{"compound": "Co₆TiSiGe₅", "space_group": "P6mm", "method": "GGA-PBEsol", "formation energy [eV/atom]": -0.40}
{"compound": "Cs₃NbO₈", "space_group": "I-42m", "method": "GGA-PBE", "volume [Å³/atom]": 20.1}
{"compound": "brownmillerite Sr₂In₂O₅", "system": "-0.8% uniaxial deformation along [100]", "method": "GGA-PBEsol", "computed smallest direct gap [eV]": 0.993}
{"compound": "ordered Ba₀.₅Sr₀.₅HfO₃", "space_group": "Fm-3m", "method": "rSCAN", "remark": "doubtful", "hole mass (harmonic mean over directions) [m_e]": 1.244}
{"compound": "BaCd₂PAs", "space_group": "P4mm", "method": "PET-MAD-S 1.6 (machine-learned potential)", "lowest optical phonon at the zone centre (negative if imaginary) [cm⁻¹]": 52.06}
{"compound": "ordered Sn₀.₂₅Si₀.₂₅Ge₀.₅", "space_group": "C2/m", "method": "GGA-PBE", "volume [Å³/atom]": 25.7}
{"compound": "PbCd₄S₄Se", "space_group": "I-4m2", "method": "DFT-LDA", "volume [Å³/atom]": 26.1}
{"compound": "In3Ga3NAs5", "space_group": "Pm", "system": "-0.8% uniaxial strain along [001]", "method": "GGA-PBEsol", "lattice constant a [Å]": 7.008, "lattice constant b [Å]": 4.029, "lattice constant c [Å]": 9.718, "density [g/cm³]": 5.702, "mean distance to the nearest neighbour [Å]": 2.328, "shortest distance from N to its first shell of neighbours [Å]": 1.953}
{"compound": "ordered CoGe₀.₂₅Si₀.₇₅", "space_group": "R3", "system": "+3.6% shear, axes [0001] and [11-20]", "method": "GGA-PBEsol", "energy relative to the unstrained cell [meV/atom]": 5.012, "shear stress [GPa]": 4.074}
{"compound": "tetragonal BaNi₂As₂", "system": "under 6 GPa pressure", "method": "RPBE", "density of states within about 0.2 eV of the Fermi level [states/eV per atom]": 0.748}
{"compound": "PbSnO₃", "space_group": "P4mm", "expt.": "PbSnO3 (Fd-3m): volume = 15.39 Å³/atom (diffraction)", "method": "DFT-LDA", "volume [Å³/atom]": 13.7}
{"compound": "ZrPdTe₄", "space_group": "P-3m1", "method": "rev-vdW-DF2", "formation energy [eV/atom]": -0.58}
{"compound": "Li₂CrF₆", "space_group": "P4₂/mnm", "method": "PET-OMat-S (machine-learned potential)", "shear modulus (Hill average) [GPa]": 23.14, "Young's modulus (Hill average) [GPa]": 60.16, "elastic constant C11 [GPa]": 77.26, "elastic constant C12 [GPa]": 44.31, "elastic constant C13 [GPa]": 27.33, "elastic constant C33 [GPa]": 98.19}
{"compound": "AgCu₂In", "space_group": "P4/mmm", "method": "WC", "computed band gap [eV]": 0.00}
{"compound": "Au₃In₅Sn₃Sb", "space_group": "Amm2", "method": "GGA-PBEsol", "formation energy [eV/atom]": -0.12}
{"compound": "MgZn3S3Te", "space_group": "P3m1", "system": "+3% uniaxial strain along [11-20], other dimensions held", "method": "LAK", "computed band gap [eV]": 1.00}